Simulation summary

Q: What does r2SCAN+U shifted to the HSE06 gap give for KTP-type KCr(PO4)F?
A: The long-wavelength refractive index is 1.64, the high-frequency dielectric constant is 2.70, the index of refraction n for 589 nm light is 1.66, the static electronic birefringence is 0.008, the refractive-index anisotropy at 589 nm is 0.010 and the V_d is 46.

Task: estimate the r2SCAN shifted to the HSE06 gap with spin–orbit coupling result for PbS2 (space group Pnnm, #58).
Answer: long-wavelength refractive index 3.12, high-frequency dielectric constant 9.71, index of refraction n for 589 nm light 3.05, static electronic birefringence 0.719, refractive-index anisotropy at 589 nm 0.689 and direct-transition absorption onset at α = 1 × 10⁴ cm⁻¹ 1.21 eV

Task: estimate the r2SCAN+rVV10 shifted to the HSE06 gap result for C18H14N2O2S2 (space group P2_1/c, #14).
Answer: long-wavelength refractive index 2.07, high-frequency dielectric constant 4.27, index of refraction n for 589 nm light 2.36, static electronic birefringence 0.851, refractive-index anisotropy at 589 nm 1.404 and direct-transition absorption onset at α = 1 × 10⁴ cm⁻¹ 2.68 eV

Task: estimate the r2SCAN+U shifted to the HSE06 gap result for NaTl2Cr3F12 (space group C2/m, #12).
Answer: long-wavelength refractive index 1.60, high-frequency dielectric constant 2.57, index of refraction n for 589 nm light 1.62, static electronic birefringence 0.035, refractive-index anisotropy at 589 nm 0.037 and V_d 47

Task: estimate the r2SCAN+rVV10 shifted to the HSE06 gap result for C12H14CdI2N2 (space group C2/c, #15).
Answer: long-wavelength refractive index 1.84, high-frequency dielectric constant 3.40, index of refraction n for 589 nm light 1.90, static electronic birefringence 0.162, refractive-index anisotropy at 589 nm 0.181 and V_d 22

Task: estimate the r2SCAN shifted to the HSE06 gap result for AgMg(SeO3)2 (space group C2/m).
Answer: long-wavelength refractive index 2.08, high-frequency dielectric constant 4.32, index of refraction n for 589 nm light 3.14, static electronic birefringence 0.549, refractive-index anisotropy at 589 nm 2.503 and direct-transition absorption onset at α = 1 × 10⁴ cm⁻¹ 2.18 eV

Q: What does r2SCAN shifted to the HSE06 gap give for Ba2SmSbO6 (space group Fm-3m) (remark: 4f levels left out)?
A: The long-wavelength refractive index is 1.94, the high-frequency dielectric constant is 3.76, the index of refraction n for 589 nm light is 1.97, the V_d is 44, the direct-transition absorption onset at α = 1 × 10⁴ cm⁻¹ is 6.29 eV and the calculated E_onset − E_g is 0.58 eV.

Task: estimate the r2SCAN+rVV10 shifted to the HSE06 gap result for C11H16Cl2N2O2Zn (space group P-1, #2).
Answer: long-wavelength refractive index 1.77, high-frequency dielectric constant 3.12, index of refraction n for 589 nm light 1.82, static electronic birefringence 0.300, refractive-index anisotropy at 589 nm 0.366 and V_d 17

Q: What does r2SCAN+rVV10 shifted to the HSE06 gap give for YInTeSe (space group R3m, #160)?
A: The long-wavelength refractive index is 3.05, the high-frequency dielectric constant is 9.31, the index of refraction n for 589 nm light is 3.68, the static electronic birefringence is 0.246, the refractive-index anisotropy at 589 nm is 0.498 and the direct-transition absorption onset at α = 1 × 10⁴ cm⁻¹ is 2.44 eV.

Task: estimate the r2SCAN+rVV10 shifted to the HSE06 gap result for CdH2SBr2 (space group Cmc2_1, #36).
Answer: long-wavelength refractive index 1.94, high-frequency dielectric constant 3.75, index of refraction n for 589 nm light 1.99, static electronic birefringence 0.087, refractive-index anisotropy at 589 nm 0.094 and V_d 25

Q: What does r2SCAN+rVV10 shifted to the HSE06 gap give for Ag2BiCl5 (space group C2/c, #15)?
A: The long-wavelength refractive index is 2.10, the high-frequency dielectric constant is 4.39, the index of refraction n for 589 nm light is 2.19, the static electronic birefringence is 0.070, the refractive-index anisotropy at 589 nm is 0.079 and the V_d is 15.

Task: estimate the r2SCAN shifted to the HSE06 gap with spin–orbit coupling result for CsPb(BF4)3 (space group Cm).
Answer: long-wavelength refractive index 1.42, high-frequency dielectric constant 2.03, index of refraction n for 589 nm light 1.43, static electronic birefringence 0.007, refractive-index anisotropy at 589 nm 0.007 and V_d 69

Task: estimate the r2SCAN shifted to the HSE06 gap result for PbTiO3 (space group C2/c, #15).
Answer: long-wavelength refractive index 2.20, high-frequency dielectric constant 4.85, index of refraction n for 589 nm light 2.29, static electronic birefringence 0.123, refractive-index anisotropy at 589 nm 0.144 and V_d 19
In experiments on PbTiO3 (P4mm), the refractive index is 2.668 (ceramic, at 633 nm, 300 K, ellipsometry) and the electronic permittivity is 7 (300 K).

Q: What does r2SCAN+rVV10 shifted to the HSE06 gap give for C2H7N7 (space group Pnma, #62)?
A: The long-wavelength refractive index is 1.60, the high-frequency dielectric constant is 2.56, the index of refraction n for 589 nm light is 1.62, the static electronic birefringence is 0.257, the refractive-index anisotropy at 589 nm is 0.271 and the V_d is 48.

Q: What does r2SCAN shifted to the HSE06 gap with spin–orbit coupling give for Bi2Cu2HfO4S2 (space group I4/mmm, #139)?
A: The long-wavelength refractive index is 3.07, the high-frequency dielectric constant is 9.44, the index of refraction n for 589 nm light is 3.95, the static electronic birefringence is 0.033, the refractive-index anisotropy at 589 nm is 0.359 and the direct-transition absorption onset at α = 1 × 10⁴ cm⁻¹ is 1.51 eV.

Task: estimate the r2SCAN shifted to the HSE06 gap result for LaHfNbO6 (space group P-31c, #163).
Answer: long-wavelength refractive index 2.03, high-frequency dielectric constant 4.14, index of refraction n for 589 nm light 2.08, static electronic birefringence 0.080, refractive-index anisotropy at 589 nm 0.086 and V_d 33

Q: What does r2SCAN+rVV10 shifted to the HSE06 gap give for BaSiP2 (space group I-42d, #122)?
A: The long-wavelength refractive index is 2.99, the high-frequency dielectric constant is 8.96, the index of refraction n for 589 nm light is 3.40, the static electronic birefringence is 0.318, the refractive-index anisotropy at 589 nm is 0.414 and the direct-transition absorption onset at α = 1 × 10⁴ cm⁻¹ is 2.36 eV.

Q: What does r2SCAN shifted to the HSE06 gap give for K7LiSi8 (space group Pa-3, #205)?
A: The long-wavelength refractive index is 2.58, the high-frequency dielectric constant is 6.67, the index of refraction n for 589 nm light is 3.09, the direct-transition absorption onset at α = 1 × 10⁴ cm⁻¹ is 2.36 eV, the calculated E_onset − E_g is 0.05 eV and the direct-transition absorption onset at α = 10 × 10⁴ cm⁻¹ is 2.45 eV.

Q: What does r2SCAN shifted to the HSE06 gap give for Sr2PtIrO6 (space group C2/m, #12)?
A: The long-wavelength refractive index is 3.23, the high-frequency dielectric constant is 10.4, the index of refraction n for 589 nm light is 2.27, the static electronic birefringence is 0.957, the refractive-index anisotropy at 589 nm is 0.455 and the direct-transition absorption onset at α = 1 × 10⁴ cm⁻¹ is 1.22 eV.

Task: estimate the r2SCAN+rVV10 shifted to the HSE06 gap result for K4Na2AsP (space group P-6m2, #187).
Answer: long-wavelength refractive index 2.49, high-frequency dielectric constant 6.19, index of refraction n for 589 nm light 2.99, static electronic birefringence 0.025, refractive-index anisotropy at 589 nm 0.111 and direct-transition absorption onset at α = 1 × 10⁴ cm⁻¹ 1.12 eV

Q: What does r2SCAN+rVV10 shifted to the HSE06 gap give for Tl3PaSn2S6 (space group C2/m, #12)?
A: The long-wavelength refractive index is 3.04, the high-frequency dielectric constant is 9.23, the index of refraction n for 589 nm light is 3.60, the static electronic birefringence is 0.137, the refractive-index anisotropy at 589 nm is 0.278 and the direct-transition absorption onset at α = 1 × 10⁴ cm⁻¹ is 2.09 eV.

Task: estimate the r2SCAN+U shifted to the HSE06 gap result for Cr3B7O13Cl (space group F-43c).
Answer: long-wavelength refractive index 1.74, high-frequency dielectric constant 3.02, index of refraction n for 589 nm light 1.75, V_d 67, direct-transition absorption onset at α = 1 × 10⁴ cm⁻¹ 4.62 eV and calculated E_onset − E_g 0.03 eV

Task: estimate the r2SCAN+rVV10 shifted to the HSE06 gap result for C8H9F8N4NiP (space group C2/c, #15).
Answer: long-wavelength refractive index 1.67, high-frequency dielectric constant 2.78, index of refraction n for 589 nm light 1.70, static electronic birefringence 0.128, refractive-index anisotropy at 589 nm 0.138 and V_d 30

Q: What does r2SCAN shifted to the HSE06 gap give for SrZnF5 (space group C2/c, #15)?
A: The long-wavelength refractive index is 1.88, the high-frequency dielectric constant is 3.54, the static electronic birefringence is 0.187, the refractive-index anisotropy at 589 nm is 2.637, the direct-transition absorption onset at α = 1 × 10⁴ cm⁻¹ is 1.57 eV and the calculated E_onset − E_g is 0.15 eV.

Task: estimate the r2SCAN+rVV10 shifted to the HSE06 gap result for TaTe2Cl6 (space group P-1, #2).
Answer: long-wavelength refractive index 2.57, high-frequency dielectric constant 6.61, index of refraction n for 589 nm light 1.83, static electronic birefringence 0.638, refractive-index anisotropy at 589 nm 1.548 and direct-transition absorption onset at α = 1 × 10⁴ cm⁻¹ 1.27 eV

Q: What does r2SCAN shifted to the HSE06 gap with spin–orbit coupling give for La5AgTe8 (space group I-4, #82)?
A: The long-wavelength refractive index is 3.27, the high-frequency dielectric constant is 10.7, the index of refraction n for 589 nm light is 4.18, the static electronic birefringence is 0.043, the refractive-index anisotropy at 589 nm is 0.209 and the direct-transition absorption onset at α = 1 × 10⁴ cm⁻¹ is 1.62 eV.

Q: What does r2SCAN+rVV10 shifted to the HSE06 gap give for C22H24CuN4O4 (space group P-1)?
A: The long-wavelength refractive index is 1.71, the high-frequency dielectric constant is 2.91, the index of refraction n for 589 nm light is 1.74, the static electronic birefringence is 0.284, the refractive-index anisotropy at 589 nm is 0.310 and the V_d is 32.

Q: What does r2SCAN+rVV10 shifted to the HSE06 gap give for SnGe3Se4 (space group Pm)?
A: The long-wavelength refractive index is 3.62, the high-frequency dielectric constant is 13.1, the index of refraction n for 589 nm light is 4.88, the static electronic birefringence is 0.141, the refractive-index anisotropy at 589 nm is 0.490 and the direct-transition absorption onset at α = 1 × 10⁴ cm⁻¹ is 1.57 eV.

Task: estimate the r2SCAN+U+rVV10 shifted to the HSE06 gap result for CoMnO4 (space group C2/m).
Answer: long-wavelength refractive index 2.67, high-frequency dielectric constant 7.13, index of refraction n for 589 nm light 2.93, static electronic birefringence 0.585, refractive-index anisotropy at 589 nm 0.700 and direct-transition absorption onset at α = 1 × 10⁴ cm⁻¹ 2.55 eV

Task: estimate the r2SCAN shifted to the HSE06 gap result for YbCoH3 (space group Pm-3m, #221).
Answer: long-wavelength refractive index 2.81, high-frequency dielectric constant 7.87, index of refraction n for 589 nm light 3.09, direct-transition absorption onset at α = 1 × 10⁴ cm⁻¹ 2.74 eV, calculated E_onset − E_g 0.05 eV and direct-transition absorption onset at α = 10 × 10⁴ cm⁻¹ 2.83 eV

Q: What does r2SCAN shifted to the HSE06 gap give for CaSnB12 (space group Fm-3m, #225)?
A: The long-wavelength refractive index is 3.11, the high-frequency dielectric constant is 9.70, the index of refraction n for 589 nm light is 3.45, the direct-transition absorption onset at α = 1 × 10⁴ cm⁻¹ is 2.60 eV, the calculated E_onset − E_g is 1.71 eV and the direct-transition absorption onset at α = 10 × 10⁴ cm⁻¹ is 3.27 eV.

Q: What does r2SCAN+U shifted to the HSE06 gap give for Li2FeTiO4 (space group Cc, #9)?
A: The long-wavelength refractive index is 2.22, the high-frequency dielectric constant is 4.93, the index of refraction n for 589 nm light is 2.56, the static electronic birefringence is 0.100, the refractive-index anisotropy at 589 nm is 0.308 and the direct-transition absorption onset at α = 1 × 10⁴ cm⁻¹ is 2.19 eV.